CdCl2 (R-3m, no. 166), sheet, 1 layer / HSE06@PBE / calculated energy band gap: 5.2 eV [experiment: bulk CdCl2 (R-3m): band gap = 6.4 eV (single crystal, near-normal-incidence reflectance)]
Li3AlGa2S6 (C2, no. 5), sheet, 3 layers / HSE06@PBE / calculated energy band gap: 3.1 eV
beta-Si3N4 (P63/m, no. 176), (0001) slab, 5.9 Å film / PBE+D3(BJ) / calculated energy band gap: 2.2 eV [experiment: bulk Si3N4 (amorphous): band gap = 5.0 eV (stoichiometric)]
zinc-blende BP (F-43m) / GW (G0W0 from PBE) / calculated energy band gap: 2.0 eV [experiment: band gap = 2.0 eV (adamantine, 300 K)]
Pt2Si (I4/mmm, no. 139) / GGA-PBEsol / calculated energy band gap: 0.0 eV
CsBSe3 (P21/c) / PBE0@PBE / calculated energy band gap: 3.3 eV
delafossite CuInO2 (R-3m) / GGA-PBE / calculated energy band gap: 0.2 eV
CuAuSn, (001) film, about 13 Å thick ({001} on the underlying tetragonal axes), with Pb for the outermost Sn / PW91 / calculated energy band gap: 0.0 eV
ZrS2, sheet / GLLB-SC / calculated energy band gap: 2.3 eV
TiGe2O6 (C2) / DFT-LDA / calculated energy band gap: 3.8 eV
MnFeGe4 (I422, no. 97), (100) slab, 5.8 Å film / GGA-PBEsol / calculated energy band gap: 0.0 eV
diamond cubic Si (Fd-3m) / DFT-LDA / calculated energy band gap: 0.6 eV [experiment: band gap = 1.12 eV (adamantine, 300 K)]
InGaN2 (R-3m, no. 166), (010) slab, 4.8 Å film / GGA-PBEsol / calculated energy band gap: 0.0 eV [experiment: In0.5Ga0.5N (alloy, wurtzite, P63mc): band gap = 1.75 eV (film, 295 K, optical absorption)]
CdHgZnSe3 (P3m1, no. 156), (11-20) slab, 4.2 Å film / HSE / calculated energy band gap: 2.6 eV
TiTaCAl (R3m, no. 160), (11-20) slab, 9.2 Å film / GGA-PBE / calculated energy band gap: 0.0 eV
Ag2NiSn (P4/nmm, no. 129), (100) slab, 8.3 Å film / LDA (VWN) / calculated energy band gap: 0.0 eV
TiGeSi, (010) film, about 8 Å thick (on the ordered crystal's own axes), with Sn for the outermost Ge / PW91 / calculated energy band gap: 0.0 eV
WMoSe4 (Cm, no. 8) / r2SCAN+D3(BJ) / calculated energy band gap: 1.0 eV [experiment: Mo0.5W0.5Se2 (monolayer, P63/mmc): optical gap = 1.57 eV (monolayer, 300 K, photoluminescence)]
CdZnO2 (Pmc21, no. 26) / GGA-PBEsol / calculated energy band gap: 0.0 eV
PtPdGeSi (Pmc21, no. 26) / GGA-PBEsol / calculated energy band gap: 0.0 eV
MgCd2ZnTeSe3 (P1, no. 1) / PBE0@PBE / calculated energy band gap: 2.7 eV
MoSTe (R3m, no. 160) / PBE+D3(BJ) / calculated energy band gap: 0.3 eV
beta-GaSe, sheet, 3 layers / HSE06@PBE / calculated energy band gap: 2.0 eV [experiment: GaSe (P63/mmc): optical gap = 3.3 eV (nanostructure, 1 layer, cathodoluminescence)]
HfTiGeSiO8 (Pm) / BLYP / calculated energy band gap: 1.9 eV